Simulation summary

| Crystal | Space group | Case | expt. | Theory | Result |
|---|---|---|---|---|---|
| Sr$_{4}$Bi$_{2}$O | P2$_{1}$/c | - | - | r²SCAN | ρ 5.51 g/cm³; E$_{compound}$ − E$_{competing}$ phases 47 meV atom⁻¹; cohesive energy (E$_{coh}$) 3.75 eV per atom |
| Al$_{2}$(TeO$_{3}$)$_{3}$ | P6$_{3}$/m | - | - | r2SCAN+rVV10 | magnetic moment per atom 0.00 μB/atom |
| TiSi | Pnma | - | TiSi (orthorhombic, Pnma): formation enthalpy -39.2 kcal/mol | r²SCAN | enthalpy of formation -0.79 eV per atom |
| CsPd14AgBS2 | P3 | - | - | r²SCAN | ρ 8.71 g/cm³; E$_{compound}$ − E$_{competing}$ phases 79 meV atom⁻¹; cohesive energy (E$_{coh}$) 4.06 eV per atom; D(E$_{F}$) 0.83 per eV per atom |
| Ga$_{2}$Al$_{7}$As$_{9}$ | P6$_{3}$cm | - | - | r2SCAN+rVV10 | ρ 4.08 g/cm³; E$_{compound}$ − E$_{competing}$ phases 4 meV atom⁻¹; cohesive energy (E$_{coh}$) 3.89 eV per atom |
| Mn$_{5}$Co$_{6}$Si | Immm | (101) surface plane | - | r²SCAN | surface energy per unit area 2.46 J/m² |
| CaCdO2 | Fd-3m | - | Cd0.5Ca0.5O (alloy, Fm-3m): optical gap 2.83 eV | HSE06 | computed E$_{g}$^dir 3.94 eV; computed band gap in the presence of spin-orbit coupling 3.41 eV; ρ 5.74 g/cm³; E$_{compound}$ − E$_{competing}$ phases 4 meV atom⁻¹ |
| Cs5BiHfO3 | P21/m | - | - | r2SCAN+rVV10 | magnetic moment per atom 0.00 μB/atom |
| Sr$_{2}$Th$_{2}$GeSe$_{3}$ | I4/mmm | - | - | r²SCAN | surface energy γ of the lowest-energy face in its most stable termination 0.41 J/m²; work function of the most stable termination of the lowest-energy surface 1.86 eV |
| PrIrTe | F-43m | (100) surface | - | r2SCAN+rVV10 | vacuum work function 3.70 eV |
| Be$_{2}$AlSi$_{2}$N$_{5}$ | P2$_{1}$ | - | - | r²SCAN | K$_{0}$ 227 GPa |
| LuScAl | P6$_{3}$/mmc | - | - | a learned potential, on a structure that the potential relaxed and DFT didn't | equilibrium volume V$_{0}$ from ML force field relaxation only (no DFT relaxation) 22.53 Å³/atom; E$_{f}$ (MLIP energy and geometry, not DFT-relaxed) -0.325 eV per atom; energy relative to competing phases from a machine-learning potential, on a geometry optimized with the potential but not with DFT 18 meV atom⁻¹ |